DFT results

Task: estimate the r2SCAN result for Li₆O₂ClBr [P4/mmm, tetragonal] (+2% biaxial strain in the (001) plane, other dimensions held).
Answer: theoretical VBM–CBM gap 5.3 eV

Q: What does SCAN give for CsCl-type CoSi?
A: The V/N is 10 Å³ per atom.

Q: What does PBE give for MoAg [Pmma, orthorhombic]?
A: The electronic DOS in a window of about ±0.2 eV centered on the Fermi energy is 0.821 states/eV per atom and the mean magnitude of the group velocity on the Fermi surface is 3.866 10⁵ m/s.

Q: What does PBEsol give for W₁₀GeSi₅ [Fmm2, orthorhombic] (+3.6% uniaxial strain along [010])?
A: The V/N is 15 Å³ per atom.

Q: What does PBE give for Ni₂B [I4/mcm, tetragonal] (+2% biaxial strain in the (110) plane)?
A: The V/N is 9 Å³ per atom.
Experimentally, unstrained Ni2B (I4/mcm) has a volume of 8.82 Å³/atom (diffraction).

Q: What does LAK give for MnTe₂ [Pa3̄, cubic] (+3% biaxial strain in the (110) plane)?
A: The theoretical VBM–CBM gap is 0.0 eV.

Task: estimate the PBE+U result for Ba₃MnNbO₇ [Aea2, orthorhombic].
Answer: formation enthalpy -3.0 eV/atom

Q: What does PBEsol give for a two-dimensional crystal of MgZnBr₄?
A: The ⟨dNN⟩ is 2.621 Å, the vertical height h between the lowest and highest atoms is 3.001 Å, the lattice parameter along the a axis is 3.762 Å, the lattice parameter b is 6.521 Å and the Zn-site bond length averaged over the 6 nearest neighbours is 2.614 Å.

Task: estimate the MACE-MPA-0 (machine-learned potential) result for IrCo₂PtSi₄ [Pm, monoclinic].
Answer: bulk modulus 189 GPa

Q: What does LDA (VWN) give for Ba₂TiRuO₆ [Fm3̄m, cubic]?
A: The electronic DOS in a window of about ±0.2 eV centered on the Fermi energy is 0.454 states/eV per atom, the spin polarization near EF is -13.96 % and the largest atomic spin magnetic moment is 0.854 μ_B.

Task: estimate the PBE result for Mn₆FeNi₇ [P4/mmm, tetragonal].
Answer: formation enthalpy 0.0 eV/atom

Task: estimate the r2SCAN result for AlB₂P₂As [P3m1, trigonal] (+1% biaxial strain in the (10-10) plane).
Answer: electronic DOS in a window of about ±0.2 eV centered on the Fermi energy 0.100 states/eV per atom, energy difference ΔE with respect to the unstrained lattice 2.693 meV per atom and average in-plane stress (tensile positive) 2.760 GPa